How well do first-principles methods describe 1T-CrTe2?

Lattice constant a: calculated: DFT (PBEsol) 3.75 Å; r2SCAN meta-GGA 3.855 Å; optB88-vdW 3.839 Å; DFT (PBE) 3.83 Å; MS2 3.795 Å; PBE0 3.876 Å; PBE+U 4.052 Å; rVV10 3.869 Å; r²SCAN0 3.904 Å; optB86b-vdW 3.8 Å; vdW-DF3-opt2 3.795 Å; DFT-LDA 3.704 Å; r²SCAN+rVV10 3.834 Å; B3LYP 3.981 Å | lab: 3.79 Å (1T, quoted from earlier experiment); 3.796 Å (1.6 K, neutron powder diffraction)
Lattice constant c: calculated: r²SCAN+rVV10 6.116 Å; revTPSS 6.145 Å; DFT (PBE) 6.21 Å; PBE0 6.09 Å; BEEF-vdW 6.306 Å; r2SCAN meta-GGA 6.237 Å; vdW-DF3-opt2 6.046 Å; AM05 6.042 Å; optB88-vdW 6.147 Å; MS2 6.042 Å; r²SCAN0 6.123 Å; DFT (PBEsol) 5.986 Å; BLYP 6.732 Å; DFT-LDA 5.901 Å | lab: 6.103 Å (powder X-ray diffraction); 6.026 Å (1.6 K, neutron powder diffraction); 6.02 Å (single crystal, 120 K, single-crystal X-ray diffraction)
Net moment: calculated: DFT-LDA 0.788 μB/atom; TPSS 0.837 μB/atom; DFT (PBE) 0.823 μB/atom; BLYP 0.827 μB/atom; r²SCAN+U+rVV10 0 μB/atom; RPBE 0.813 μB/atom; HISS 0.819 μB/atom; r2SCAN meta-GGA 0.857 μB/atom; revTPSS 0.827 μB/atom; PW91 0.818 μB/atom; DFT (PBEsol) 0.807 μB/atom; HSE06 hybrid DFT 0.888 μB/atom; r²SCAN+SOC 0.86 μB/atom; SCAN 0.83 μB/atom | lab: 0.7 μB (saturation moment per atom, magnetisation); 0.5667 μB (saturation moment per atom)